DFT results

With PBEsol, we obtain for MoO₆Re (space group P4/mmm) (+2.4% biaxial (001) strain at constant perpendicular cell length) an average nearest-neighbour interatomic distance of 1.905 Å, a shortest Mo nearest-neighbour distance of 1.917 Å and a maximum distance from Mo to its first-shell neighbors of 1.933 Å.
Calculations on Co₆MgSn₆ (space group P6/mmm) with r2SCAN yield a mean atomic volume of 16 Å3/atom.
Calculations on ordered Sn₀.₅Si₀.₅O₂ (space group P2) with PBEsol yield an effective mass of electrons of 0.48 m_e.
With optB88-vdW, we obtain for Sb₂Te₃ (antimony tritelluride) (space group R3̄m) (+1% equibiaxial strain in (0001)) a mean atomic volume of 35 Å3/atom. In the lab, unstrained Sb2Te3 (R-3m) shows a volume of 31.97 Å³/atom (302 K, diffraction).
Calculations on CdCs₄HgTe₂ (space group R3̄m) (-2% equibiaxial strain in (0001)) with PBE yield an effective mass of electrons of 0.32 m_e.
With PET-MAD-S 1.6 (machine-learned potential), we obtain for TiPdZn2 (space group Fm-3m) (+2.4% uniaxial strain along [110], other dimensions held) a strain energy of 5.669 meV atom⁻¹ and an applied uniaxial stress (σ > 0 for tension) of 5.136 GPa.
Calculations on hexagonal Gd2O2S (space group P-3m1) with SevenNet-0 (machine-learned potential) yield a mean atomic volume of 17 Å3/atom. Measurements on it find a volume of 17.12 Å³/atom (diffraction).
Calculations on MoVN2 (space group Pmm2) (on the lattice of NbVN2) with PBEsol yield a density of electronic states g(E) within roughly 0.2 eV on either side of the Fermi level of 0.494 states/eV per atom and an average electron speed at the Fermi level of 3.658 10⁵ m/s.
Calculations on HfN₂W (space group P6̄m2) with PET-OMat-S (machine-learned potential) yield an E_form of -0.8 eV/atom.
With r²SCAN+rVV10, we obtain for MoS₈Sn₃ (space group R3̄m) (+2.4% equibiaxial strain in (0001)) a calculated VBM–CBM gap of 0.0 eV.
With HSE06@PBE, we obtain for ordered Ta₁.₅Nb₀.₅O₅ (space group Pm) (5 GPa) a calculated min. direct gap of 4.574 eV.
With PBE, we obtain for ferroelectric LN (space group R3c) (-0.75% equibiaxial strain in (0001)) a perpendicular strain ε_⊥ along the (0001) normal of 0.427 %.